At the vdW-DF3-opt2 level, KI in Fm-3m shows a calculated E_gap of 3.84 eV. Measurements on KI (Fm-3m) find a band gap of 6.3 eV (direct).
At the r2SCAN+D3 level, BaNiF4 in Cmc21, orthorhombic shows a ΔE_f of -3.25 eV atom⁻¹.
At the PBE level, CrAs in Pnma (remark: in its own antiferromagnetic order) shows a magnetization M of 0.00 μ_B/atom. In experiments on CrAs (zincblende, F-43m), the saturation moment per atom is 1.5 μB (film, 300 K, epitaxial on GaAs(001), field in plane, SQUID magnetometry).
According to SCAN, potassium red bronze (KMo3O9) has a ΔE_f of -2.17 eV atom⁻¹.
According to LDA, β-K2CrO4 (remark: the highest polar mode's) has an ω_TO(Γ) of 987 1/cm.
According to r2SCAN+D3, MnSiO3 clinopyroxene (remark: D3 may have made this false) has a ΔE_f of -2.64 eV atom⁻¹. In the lab, MnSiO3 (P-1) shows a formation enthalpy of -1320.5 kJ/mol (298 K).
At the revPBE+D3 level, Pb2NbO2(SeO3)2Cl in P21, monoclinic (remark: D3 may have made this false) shows a calculated smallest direct band-gap energy E_g,dir of 2.51 eV.
According to revPBE+D3, Eu3Sb4S9 in Pnma, orthorhombic has a spin moment of europium of 6.70 Bohr magnetons.
According to AM05, A15 Zr3Au has an atomic volume of 20.2 Å^3/atom. Measurements on it find a volume of 20.64 Å³/atom (diffraction).
According to HSEsol, spinel Sn3N4 in Fd-3m has a lattice parameter a of 8.944 Å. Experimentally, Sn3N4 (Fd-3m) has a = 9.037 Å (γ, spinel).
According to rVV10, rock-salt YbTe has an incompressibility of 41 GPa. In the lab, YbTe (Fm-3m) shows a bulk modulus of 46 GPa.
According to PBEsol, siderite (FeCO3) in R-3c, rhombohedral has a spin moment of iron of 3.32 Bohr magnetons. Experiment gives FeCO3 (R-3c) an ordered moment of 5 μB (calcite type, for Fe, neutron diffraction).